Crystal & Space group & Case & Theory & Remark & Result & experiment \\
\hline
orthorhombic magnesium silicon nitride & - & - & DFT (PBEsol) & - & ρ_calc 3.132 g cm⁻³; mean nearest-neighbour (NN) spacing 1.827 Å; unit-cell edge length a 5.277 Å; lattice parameter b 6.470 Å; length of lattice vector c 4.994 Å; average distance from the Mg site to its 4 nearest neighbors 2.092 Å & density = 3.12 g/cm³ (X-ray density, X-ray powder diffraction), a = 5.271, b = 6.469, c = 4.984 Å (10 K, time-of-flight neutron powder diffraction, on the paper's own axes) \\
tantalum zirconium carbide Ta2ZrC3 & #71 & - & r2SCAN meta-GGA & - & ρ_calc 11.57 g cm⁻³; mean nearest-neighbour (NN) spacing 2.247 Å; unit-cell edge length a 3.206 Å; lattice parameter b 4.545 Å; length of lattice vector c 9.634 Å; average distance from the Zr site to its 6 nearest neighbors 2.298 Å & - \\
magnesium cadmium oxide MgCd3O4 & #8 & - & DFT (PBE) & - & ρ_calc 5.651 g cm⁻³; mean nearest-neighbour (NN) spacing 2.106 Å; unit-cell edge length a 12.95 Å; lattice parameter b 3.545 Å; length of lattice vector c 6.182 Å; angle between the a and c axes of the conventional cell 118.2 deg & - \\
3R-MoSSe & #160 & - & r²SCAN+D3(BJ) & - & ρ_calc 6.002 g cm⁻³; mean nearest-neighbour (NN) spacing 2.445 Å; average distance from the Mo site to its 6 nearest neighbors 2.463 Å & - \\
CrFeCoNi intermetallic & #25 & - & DFT (PBEsol) & - & ρ_calc 8.912 g cm⁻³; mean nearest-neighbour (NN) spacing 2.411 Å; unit-cell edge length a 2.445 Å; lattice parameter b 3.510 Å; length of lattice vector c 4.894 Å; average distance from the Cr site to its 12 nearest neighbors 2.456 Å & CrFeCoNi (fcc, Fm-3m): density = 8.229 g/cm³ (polycrystal) \\
S4Se2TiZr2 & #164 & - & PBE+D3(BJ) & - & ρ_calc 4.480 g cm⁻³; mean nearest-neighbour (NN) spacing 2.538 Å; unit-cell edge length a 3.583 Å; length of lattice vector c 17.22 Å; average distance from the Zr site to its 6 nearest neighbors 2.599 Å & - \\
gallium indium aluminum nitride Ga3InAlN5 & #8 & - & r2SCAN meta-GGA & - & ρ_calc 7.061 g cm⁻³; mean nearest-neighbour (NN) spacing 2.045 Å; unit-cell edge length a 9.558 Å; lattice parameter b 4.321 Å; length of lattice vector c 6.767 Å; angle between the a and c axes of the conventional cell 134.9 deg & - \\
orthorhombic barium fluoride & - & - & DFT (PBE) & - & ρ_calc 5.183 g cm⁻³; mean nearest-neighbour (NN) spacing 2.658 Å; unit-cell edge length a 6.811 Å; lattice parameter b 4.115 Å; length of lattice vector c 8.016 Å; average distance from the Ba site to its 7 nearest neighbors 2.703 Å & density = 5.409 g/cm³ (orthorhombic) \\
TaPtSi4 & Amm2 & - & DFT (PBEsol) & - & ρ_calc 9.403 g cm⁻³; mean nearest-neighbour (NN) spacing 2.554 Å; unit-cell edge length a 4.335 Å; lattice parameter b 3.369 Å; length of lattice vector c 11.81 Å; average distance from the Ta site to its 10 nearest neighbors 2.705 Å & - \\
RhNiCu intermetallic & #107 & - & DFT (PBE) & - & ρ_calc 9.923 g cm⁻³; mean nearest-neighbour (NN) spacing 2.547 Å; unit-cell edge length a 2.651 Å; length of lattice vector c 10.72 Å; average distance from the Rh site to its 12 nearest neighbors 2.628 Å & - \\
iron & #225 & - & DFT (PBEsol) & doubtful & ρ_calc 9.277 g cm⁻³; mean nearest-neighbour (NN) spacing 2.418 Å; unit-cell edge length a 3.419 Å; average distance from the Fe site to its 12 nearest neighbors 2.418 Å & a = 3.591 Å (diffraction); Fe (cubic): density = 7.87 g/cm³ \\
ZnCNi3 & Pm-3m & - & DFT (PBE) & - & ρ_calc 7.833 g cm⁻³; mean nearest-neighbour (NN) spacing 2.043 Å; unit-cell edge length a 3.774 Å; average distance from the Zn site to its 12 nearest neighbors 2.668 Å & - \\
Pt6CuAl intermetallic & #123 & - & DFT (PBEsol) & - & ρ_calc 18.22 g cm⁻³; mean nearest-neighbour (NN) spacing 2.727 Å; unit-cell edge length a 3.860 Å; length of lattice vector c 7.711 Å; average distance from the Pt site to its 12 nearest neighbors 2.728 Å & - \\
alpha-aluminium fluoride & #167 & - & DFT (PBE) & - & ρ_calc 3.004 g cm⁻³; mean nearest-neighbour (NN) spacing 1.823 Å; unit-cell edge length a 5.049 Å; length of lattice vector c 12.61 Å; average distance from the Al site to its 6 nearest neighbors 1.823 Å & density = 3.1 g/cm³ (trigonal), a = 4.92, c = 12.48 Å (D0_14) \\
hafnium cobalt germanide Hf4Co7Ge6 & #229 & (110) biaxial strain, ε = -1.2% & DFT (PBEsol) & - & ρ_calc 11.34 g cm⁻³; mean nearest-neighbour (NN) spacing 2.458 Å; d_min(Co–first shell) 2.372 Å; longest center-to-vertex distance in the Co coordination polyhedron 2.453 Å; (110) out-of-plane strain 0.787 % & - \\
strontium zinc sulfide SrZn4S5 & #166 & - & DFT (PBEsol) & - & ρ_calc 4.784 g cm⁻³; mean nearest-neighbour (NN) spacing 2.568 Å; unit-cell edge length a 3.685 Å; length of lattice vector c 45.10 Å; average distance from the Zn site to its 6 nearest neighbors 2.546 Å & - \\